MoP [I4_1md, no. 109] was studied in DFT (PBEsol), where its E_form equals -0.71 eV atom⁻¹.

Experimentally, K2TiF6 (P-3m1) has a volume of 14.63 Å³/atom (diffraction). Within MACE-MPA-0 (machine-learned potential), K2TiF6 [P-3m1, no. 164] is found to have an atomic volume of 15.6 A^3/atom.

Within PET-OMat-S (machine-learned potential), Zr2TiNiSi4 [Pm, no. 6] (under uniaxial strain of -3% in the [010] direction) is found to have a ΔE vs. the undeformed cell of 6.807 meV/atom and a uniaxial normal stress (compression negative) of -4.856 GPa.

orthorhombic GeS [Pnma] (+3.6% biaxial strain in the (100) plane, other dimensions held) was studied in DFT-LDA, where its lowest optical-branch frequency at the BZ center (negative for an imaginary mode) equals 48.04 1/cm.

YMn2Sb2 [P-3m1] was studied in revPBE, where its DOS near EF (about ±0.2 eV) equals 0.620 states/eV per atom and its maximum local spin moment equals 3.508 Bohr magnetons.

Measurements on HgTe (phase not stated) find a band gap of 0.0 eV (zero-gap material). Within HSE06 hybrid DFT, HgTe [P3221] is found to have a calculated energy gap of 0.73 eV.

Within rev-vdW-DF2, TaPtTe4 [P2/m, no. 10] is found to have an E_form of -0.18 eV atom⁻¹.

CsY2CAs [P4mm, no. 99] was studied in PET-OMat-S (machine-learned potential), where its GH equals 13.87 GPa, its polycrystalline Young's modulus (Hill) equals 35.28 GPa, its C11 equals 69.08 GPa, its C12 equals 37.02 GPa, its C13 equals 4.82 GPa and its C33 equals 32.20 GPa.

Within CHGNet 0.3.0 (machine-learned potential), GeSi3C3Sn [Pm, no. 6] (external pressure of 5 GPa) is found to have an atomic volume of 13.6 A^3/atom.

Within PET-OMat-S (machine-learned potential), WHf3O8 [Cmmm, no. 65] is found to have a lowest optical-branch frequency at the BZ center (negative for an imaginary mode) of -318.7 1/cm.

Within DFT-LDA, W3Pt [Pm-3m, no. 221] is found to have a bulk elastic modulus of 347 GPa.

WTaTe4 [P-6m2, no. 187] was studied in PW91, where its DOS near EF (about ±0.2 eV) equals 0.533 states/eV per atom.

Within WC, LiPtAl2 [Fm-3m, no. 225] (remark: without LO-TO splitting) is found to have an ω_max(Γ) of 429 1/cm.

When unstrained CuO2 (Fmmm) is measured, the volume is 18.93 Å³/atom (diffraction). CuO2 [Fd-3m] (+2% biaxial strain in the (001) plane) was studied in SevenNet-l3i5 (machine-learned potential), where its atomic volume equals 11.7 A^3/atom.

Within r2SCAN meta-GGA, RbLiTaNbO6 [R3m, no. 160] is found to have a hole effective mass (harmonic mean over directions) of 1.609 m_0.

Hg2SSe [Cm, no. 8] (+1.6% (010) biaxial strain) was studied in DFT (PBEsol), where its ΔE vs. the undeformed cell equals 3.061 meV/atom and its avg. in-plane stress (+ = tension) equals 1.153 GPa.

Within DFT (PBE), Co3NiSi8 [Pmmm, no. 47] (under uniaxial strain of +4.5% in the [100] direction) is found to have a maximum first-shell Ni–neighbour separation r_max of 2.369 Å and an average strain perpendicular to the loading direction of -1.172 %.

Within DFT-LDA, HfCo3 [R-3m] is found to have a DOS near EF (about ±0.4 eV) of 1.520 states/eV per atom, a spin polarisation of the electronic states near the Fermi level of -49.57 % and a maximum local spin moment of 1.074 Bohr magnetons.

ZrSi3C2Ge2 [R3m, no. 160] (external pressure of 4 GPa) was studied in DFT (PBE), where its calculated energy gap equals 0.00 eV.

Ba2Zn3As2O2 [I4/mmm] was studied in SevenNet-0 (machine-learned potential), where its E_form equals -1.30 eV atom⁻¹.

Within PET-OMat-S (machine-learned potential), Fe8Co5Pd3 [Cmm2, no. 35] (-3% (001) biaxial strain) is found to have a ΔE vs. the undeformed cell of 18.90 meV/atom and an avg. in-plane stress (+ = tension) of -7.900 GPa.

Ga7PAs6 [R3m, no. 160] (-3.6% (0001) biaxial strain) was studied in PET-MAD-S 1.6 (machine-learned potential), where its ΔE vs. the undeformed cell equals 30.11 meV/atom and its avg. in-plane stress (+ = tension) equals -6.338 GPa.

Within DFT (PBEsol), AlCNi3 [Pm-3m] (+1.5% uniaxial strain along [110]) is found to have a DOS near EF (about ±0.2 eV) of 0.412 states/eV per atom, a ΔE vs. the undeformed cell of 1.126 meV/atom and a uniaxial normal stress (compression negative) of 2.542 GPa.

Within DFT (PBE), Mg3ZnSe4 [P-43m, no. 215] is found to have an atomic volume of 26.1 A^3/atom.